Simulation summary

PbSnSTe (space group P1)
functional: B1WC
remark: doubtful
computed largest eigenvalue gap in the neighborhood of the Fermi level: 0.610 eV
computed energy gap between occupied and unoccupied states: 0.610 eV

monoclinic AlNbO4, Sn_Nb, dopant: Sn, 16.7%
functional: PBE0@PBE
computed largest eigenvalue gap in the neighborhood of the Fermi level: 3.449 eV
computed energy gap between occupied and unoccupied states: 2.795 eV
cell spin magnetic moment: 1 Bohr magnetons
largest single-site spin moment (m_max): 0.415 Bohr magnetons

Na3TeH (space group P63/mmc), I_Te, 1 in every 6 substituted
functional: PBEsol+D3(BJ)
computed largest eigenvalue gap in the neighborhood of the Fermi level: 2.280 eV
computed energy gap between occupied and unoccupied states: 0.000 eV

Sr5S4Se (space group C2/m)
functional: DFT-HSE06
computed largest eigenvalue gap in the neighborhood of the Fermi level: 3.307 eV
computed energy gap between occupied and unoccupied states: 3.307 eV

MgCd2SeTe2 (space group C2), S_Se, 1 in every 4 substituted
functional: PBEsol0
computed largest eigenvalue gap in the neighborhood of the Fermi level: 1.815 eV
computed energy gap between occupied and unoccupied states: 1.815 eV

ordered Mg0.375Zn0.625O (space group R3m)
functional: TPSSh
computed largest eigenvalue gap in the neighborhood of the Fermi level: 2.107 eV
computed energy gap between occupied and unoccupied states: 2.107 eV

wurtzite MgSe (space group P63mc), Ge_Se, 1 in every 24 substituted
functional: DSH
remark: doubtful
computed largest eigenvalue gap in the neighborhood of the Fermi level: 1.734 eV
experiment: undoped MgSe (zinc blende, F-43m): band gap 4.05 eV (300 K)

MgVO3 (space group Cmcm)
functional: WC
remark: doubtful
computed largest eigenvalue gap in the neighborhood of the Fermi level: 2.346 eV

CaRuO4 (space group I41), neutral O interstitial, 24-atom cell
functional: revM06
computed largest eigenvalue gap in the neighborhood of the Fermi level: 3.492 eV
computed energy gap between occupied and unoccupied states: 3.492 eV
cell spin magnetic moment: 0.000 Bohr magnetons
largest single-site spin moment (m_max): 1.278 Bohr magnetons

Pb6S5Se (space group P-3m1)
functional: DFT-HSE06
computed largest eigenvalue gap in the neighborhood of the Fermi level: 0.857 eV
computed energy gap between occupied and unoccupied states: 0.857 eV

potassium barium thallium iodide (KBa2TlI6) (space group R3), Na_Ba (site 1 of 2), 1 in every 8 substituted
functional: DFT-PBEsol
computed largest eigenvalue gap in the neighborhood of the Fermi level: 3.520 eV
computed energy gap between occupied and unoccupied states: 0.125 eV

beryllium phosphide (BeP2) (space group C2/c), Cu_Be (site 2 of 2), 1 in every 8 substituted
functional: DFT-HSE06
computed largest eigenvalue gap in the neighborhood of the Fermi level: 0.861 eV
computed energy gap between occupied and unoccupied states: 0.000 eV

Cd2ZnS2Te (space group P3m1), Hg substituting for Cd (next to 4 S), 1 in 8
functional: DFT-HSE06
computed largest eigenvalue gap in the neighborhood of the Fermi level: 0.464 eV
computed energy gap between occupied and unoccupied states: 0.464 eV

Sc2Bi2Sb2Te9, neutral Sb_Sc (site 1 of 2) in a sheet, 30-atom simulation cell
functional: HSEsol
computed largest eigenvalue gap in the neighborhood of the Fermi level: 1.443 eV
computed energy gap between occupied and unoccupied states: 1.443 eV

2H-ScCuO2 (space group P63/mmc), Mo substituting for Sc, 1 in 8
functional: DFT-r2SCAN
computed largest eigenvalue gap in the neighborhood of the Fermi level: 1.601 eV
computed energy gap between occupied and unoccupied states: 1.601 eV
experiment: undoped ScCuO2 (phase not stated): band gap 3.5 eV

Mg2SiO4 (space group P-3m1), Cu substituting for Si, 1 in 6
functional: DFT-PBEsol
computed largest eigenvalue gap in the neighborhood of the Fermi level: 3.741 eV
computed energy gap between occupied and unoccupied states: 0.510 eV
experiment: undoped Mg2SiO4 (forsterite, Pnma): band gap 8.4 eV (single crystal)

tetragonal SrHfO3 (space group I4/mcm)
functional: DFT-HSE06
computed largest eigenvalue gap in the neighborhood of the Fermi level: 5.638 eV
computed energy gap between occupied and unoccupied states: 5.638 eV
experiment: SrHfO3 (cubic perovskite, Pm-3m): band gap 6.1 eV

beta-Li3TaO4
functional: GW (G0W0 from r²SCAN)
computed largest eigenvalue gap in the neighborhood of the Fermi level: 6.977 eV
computed energy gap between occupied and unoccupied states: 6.977 eV
experiment: smallest direct gap 4.85 eV (diffuse reflectance)

ordered Sc0.125Ga0.125Al0.75N (space group Pm), neutral V_Al (site 5 of 6), 32-atom simulation cell
functional: DFT-HSE06
computed largest eigenvalue gap in the neighborhood of the Fermi level: 1.910 eV
computed energy gap between occupied and unoccupied states: 1.140 eV
cell spin magnetic moment: 3 Bohr magnetons
largest single-site spin moment (m_max): 0.649 Bohr magnetons

Al7P3As4 (space group R3m), Cd substituting for Al (site 2 of 7), 1 in 21
functional: optB88-vdW
computed largest eigenvalue gap in the neighborhood of the Fermi level: 1.458 eV
computed energy gap between occupied and unoccupied states: 0.000 eV

strontium tin oxide (Sr2SnO4) (space group P42/ncm)
functional: DFT-r2SCAN
computed largest eigenvalue gap in the neighborhood of the Fermi level: 3.571 eV
computed energy gap between occupied and unoccupied states: 3.571 eV
experiment: Sr2SnO4 (Cmce): optical gap 4.6 eV (roughly, at an unstated temperature, by optical absorption)

Ba2CN2I2 (space group C2/m), neutral V_Ba, 28-atom simulation cell
functional: DFT-HSE06
computed largest eigenvalue gap in the neighborhood of the Fermi level: 3.546 eV
computed energy gap between occupied and unoccupied states: 0.736 eV
cell spin magnetic moment: 2 Bohr magnetons
largest single-site spin moment (m_max): 0.376 Bohr magnetons

ordered MoS0.75Se0.5Te0.75 (space group Pm)
functional: DFT (LDA)
computed largest eigenvalue gap in the neighborhood of the Fermi level: 0.665 eV
computed energy gap between occupied and unoccupied states: 0.665 eV

Sc6Cu2O (space group P21/c)
functional: DFT-HSE06
computed largest eigenvalue gap in the neighborhood of the Fermi level: 0.222 eV
computed energy gap between occupied and unoccupied states: 0.222 eV